Computed values

Compound; Symmetry; System; Method; Theoretical minimum direct band gap [eV]; measured
BaZrO3; C2221; on the lattice of BaTiO3; HSE06; 4.650; unstrained BaZrO3 (cubic perovskite, Pm-3m): smallest direct gap 4.89 eV (UV-visible transmittance)